{"formula": "Hf2PtV", "sg": "Fm-3m", "xc": "r²SCAN+D3(BJ)", "energy of formation [eV per atom]": -0.51}
{"formula": "IrRuW2", "sg": "P4/mmm", "xc": "MS-PBEl", "energy of formation [eV per atom]": -0.13}
{"formula": "PbSiTi10", "sg": "C2/m", "xc": "LDA", "remark": "doubtful: it includes the strain energy of another functional's geometry", "energy of formation [eV per atom]": -0.16}
{"formula": "ordered Rb0.5Na0.5ZnP", "sg": "P4mm", "xc": "PET-MAD-S 1.6 (machine-learned potential)", "energy of formation [eV per atom]": -0.51}
{"formula": "LiS2Y", "sg": "I41/amd", "xc": "PBEsol", "energy of formation [eV per atom]": -1.91}
{"formula": "B2CoPt", "sg": "Amm2", "xc": "revTPSS", "remark": "doubtful: it includes the strain energy of another functional's geometry", "energy of formation [eV per atom]": -0.15}
{"formula": "ordered PtS0.75Se0.5Te0.75", "sg": "P3m1", "xc": "rVV10", "energy of formation [eV per atom]": 0.03}
{"formula": "AuIn6Pd3Pt2", "sg": "Immm", "xc": "r²SCAN", "energy of formation [eV per atom]": -0.48}
{"formula": "Rh2TaZn", "sg": "I4/mmm", "xc": "r²SCAN", "energy of formation [eV per atom]": -0.65}
{"formula": "N3NbV5", "sg": "Cm", "xc": "r²SCAN+rVV10", "remark": "doubtful: it includes the strain energy of another functional's geometry", "energy of formation [eV per atom]": -1.12}
{"formula": "Ba2S2Se2Ta", "sg": "I4/mmm", "xc": "LDA", "energy of formation [eV per atom]": -1.72}
{"formula": "AlZr5", "sg": "Cmmm", "xc": "SOGGA11", "energy of formation [eV per atom]": -0.18}
{"formula": "Ba2PtAgN", "sg": "P4/mmm", "xc": "PBEsol", "energy of formation [eV per atom]": -0.52}
{"formula": "GeSe3Sn", "sg": "R-3", "xc": "vdW-DF3-opt1", "energy of formation [eV per atom]": -0.19}
{"formula": "CuSn2", "sg": "Fm-3m", "xc": "MS2", "energy of formation [eV per atom]": -0.03}
{"formula": "GeSnS2", "sg": "C2/m", "xc": "r²SCAN", "energy of formation [eV per atom]": -0.28}
{"formula": "AsNi5", "sg": "Cmmm", "xc": "rev-vdW-DF2", "remark": "doubtful: it includes the strain energy of another functional's geometry", "energy of formation [eV per atom]": -0.10}
{"formula": "HfSc5Ru4Ga2", "sg": "I4/mmm", "xc": "r²SCAN", "energy of formation [eV per atom]": -0.74}
{"formula": "Ba2O5Sc2", "sg": "C2/m", "xc": "SevenNet-l3i5 (machine-learned potential)", "energy of formation [eV per atom]": -3.10}
{"formula": "Cl6F2HLa3", "sg": "Cm", "xc": "r²SCAN+D3(BJ)", "energy of formation [eV per atom]": -2.98}
{"formula": "Mo2NbPt", "sg": "P4/mmm", "xc": "r²SCAN", "energy of formation [eV per atom]": -0.16}
{"formula": "tin disulfide", "sg": "P21", "experiment": "SnS2 (P-3m1): formation enthalpy -167 kJ/mol (298 K)", "xc": "r²SCAN+SOC", "energy of formation [eV per atom]": -0.35}
{"formula": "Ba2Cu", "sg": "I4/mmm", "xc": "HSE06", "energy of formation [eV per atom]": 0.02}
{"formula": "ordered Ba0.25Sr0.5Ca0.25Te", "sg": "Cmmm", "xc": "PBEsol", "energy of formation [eV per atom]": -1.71}
{"formula": "In3LaLu2", "sg": "P4/mmm", "xc": "PBEsol", "energy of formation [eV per atom]": -0.48}
{"formula": "YNiB2", "sg": "Amm2", "xc": "HSE06", "energy of formation [eV per atom]": -0.33}
{"formula": "CuSn", "sg": "P6/mmm", "xc": "PBEsol", "energy of formation [eV per atom]": 0.04}
{"formula": "BiCsSeTe", "sg": "R3m", "xc": "r²SCAN", "energy of formation [eV per atom]": -0.81}
{"formula": "copper aluminate spinel", "experiment": "formation enthalpy -1823 kJ/mol (298 K)", "xc": "PBEsol", "energy of formation [eV per atom]": -2.31}
{"formula": "tin diselenide", "sg": "Fd-3m", "experiment": "SnSe2 (P-3m1): formation enthalpy -120 kJ/mol, or -0.43 eV/atom (298 K, thermochemical tables)", "xc": "PET-OMat-S (machine-learned potential)", "remark": "doubtful: it includes the strain energy of another functional's geometry", "energy of formation [eV per atom]": -0.33}
{"formula": "Lu3InGaN5", "sg": "Imm2", "xc": "r²SCAN", "energy of formation [eV per atom]": -1.21}
{"formula": "GeSc2", "sg": "P63/mmc", "xc": "r²SCAN", "energy of formation [eV per atom]": -0.67}